{"compound": "orthorhombic Cu₂GeSe₃", "system": "+0.5% biaxial strain in the (010) plane", "experiment": "unstrained Cu2GeSe3 (Cc): volume = 21.48 Å³/atom (293 K, diffraction)", "method": "HSE06", "mean atomic volume [Å³ per atom]": 22.0}
{"compound": "TiGe2", "space_group": "P6222", "experiment": "TiGe2 (Fddd): volume = 15.97 Å³/atom (diffraction)", "method": "HSE06", "mean atomic volume [Å³ per atom]": 15.6}
{"compound": "Cs₄Sn₄BrCl₁₁", "space_group": "Pm", "method": "PBEsol", "mean atomic volume [Å³ per atom]": 31.4}
{"compound": "HfWPtS₆", "space_group": "P3m1", "method": "r2SCAN+rVV10", "mean atomic volume [Å³ per atom]": 19.8}
{"compound": "TiGe", "space_group": "P63/mmc", "method": "r2SCAN", "mean atomic volume [Å³ per atom]": 17.9}
{"compound": "Ti₃MoN₂", "space_group": "Imm2", "method": "PBEsol", "mean atomic volume [Å³ per atom]": 12.2}
{"compound": "Si₃CO₈", "space_group": "C2", "method": "SevenNet-0 (machine-learned potential)", "mean atomic volume [Å³ per atom]": 14.5}
{"compound": "ZnGePAs", "space_group": "Cc", "method": "PET-OMat-S (machine-learned potential)", "mean atomic volume [Å³ per atom]": 21.9}